We ran PBE on a (100) film of LaGaAl (about 13 Å thick (on the ordered crystal's own axes)) and found that its density of states within about 0.2 eV of the Fermi energy is 0.956 states/eV per atom. We ran HSE06 on a neutral Se_{Ge} center in a sheet of GeSSe (under -1% of biaxial strain in its plane, 36-atom cell) and found that its calculated widest gap in the density of states around EF is 0.601 eV and its calculated energy gap between occupied and unoccupied states is 0.601 eV. When a neutral V_{Cu} center in Sn3CuO4 [Pmm2, #25] (32-atom cell, from the pure elements) is calculated with r2SCAN (remark: doubtful: it includes the strain energy of another functional's geometry), the E_f is 0.54 eV. We ran PBEsol on yttrium(III) oxide [R-3c, #167] and found that its K0 is 147 GPa. Experiment gives Y2O3 (C-type cubic bixbyite, Ia-3) a bulk modulus of 147 GPa (powder, high-pressure XRD). We ran HSE06@PBE on the lithium nitride hydride(110) surface [I41/a, #88] (6.8 Å film) and found that its calculated E_gap is 2.73 eV. We ran PBEsol on the (010) surface of ScCu3In2O6 [C2/m] (14.8 Å film) and found that its average nearest-neighbor distance ⟨dNN⟩ is 1.890 Å, its film thickness t from the outermost nuclear positions is 12.98 Å and its min. internuclear distance is 1.796 Å. We ran PBE on a N_{C} center (site 4 of 4) in GeSi2C2Sn [P3m1, #156] (1 in 12) and found that its substitutional energy is -0.14 eV. We ran LAK on the ZnCd3MgTe5(11-20) surface [R3m, #160] (6.8 Å film) and found that its conduction band minimum below the vacuum level is 3.39 eV. We ran SevenNet-l3i5+D3(BJ) (machine-learned potential) on antimony(III) sulfide [R-3m, #166] and found that its volume per atom is 23.0 Å³/atom. As measured, Sb2S3 (Pnma) has a volume of 24.30 Å³/atom (diffraction). We ran PBE on a neutral Sc_{In} center (site 2 of 2) in In2Sc5YN8 [R3m, #160] (48-atom cell, from the pure elements) and found that its E_f is -4.43 eV. When GeSiO4 [Cmmm] is calculated with HSEsol, the calculated E_gap is 4.52 eV. When the L11 CuNi(11-20) surface [R-3m, #166] (3.7 Å film) is calculated with PBEsol, the net spin moment is 0.22 μB per atom. We ran PBE on the MoNbCN(11-20) surface [P63mc, #186] (7.3 Å film) and found that its work function is 3.86 eV. We ran r2SCAN on an O_{N} center in rock-salt zirconium mononitride (1 in 16) and found that its substitutional energy is -1.46 eV. We ran WC on the calcium subnitride(10-11) surface [R-3m, #166] (9.1 Å film) (remark: doubtful: it includes the strain energy of another functional's geometry) and found that its surface energy γ is 0.69 J/m^2. We ran MACE-MPA-0+D3(BJ) (machine-learned potential) on a sheet of Ga4TeSe3 [Cm, #8] (1 layer) and found that its cleavage energy Ecl is 0.32 J/m^2. When the lithium cobaltate(110) surface [P4/mmm, #123] (6.3 Å film) is calculated with PBE, the surface energy γ is 0.29 J/m^2. We ran r2SCAN on Co3LuB2 [P6/mmm, #191] and found that its density of states within about 0.4 eV of the Fermi energy is 0.522 states/eV per atom. We ran SCAN on InPdZr2Zn [Cmmm, #65] (remark: doubtful: it includes the strain energy of another functional's geometry) and found that its formation energy from the elements is -0.60 eV per atom. We ran HSE06+D3(BJ)-ATM on a neutral V_{Al} center in 2H-aluminium nitride (under +1% of biaxial strain in the (0001) plane, 36-atom cell) and found that its calculated widest gap in the density of states around EF is 3.057 eV, its calculated energy gap between occupied and unoccupied states is 0.890 eV, its net spin magnetization integrated over the cell is 3 Bohr magnetons and its maximum site-projected spin moment is 0.491 Bohr magnetons. Experimentally, undoped AlN (2H, P63mc) has a band gap of 6.2 eV (direct). When the theta-aluminium oxide(001) surface (5.5 Å film) is calculated with PBE+D3(BJ), the ionization energy is 6.79 eV. We ran LDA on monoclinic KO3Cl and found that its calculated widest gap in the density of states around EF is 5.399 eV and its calculated energy gap between occupied and unoccupied states is 5.399 eV. When KO3Cl (P21/m) is measured, the band gap is 8.0 eV (reflection and photoemission yield spectra). We ran r2SCAN on the ZnMgSSe(11-20) surface [R3m, #160] (10.0 Å film) and found that its calculated E_gap is 2.88 eV. We ran PBE on the GaMoSi(0001) surface [P3212, #153] (6.6 Å film) and found that its density of states within about 0.2 eV of the Fermi energy is 0.823 states/eV per atom.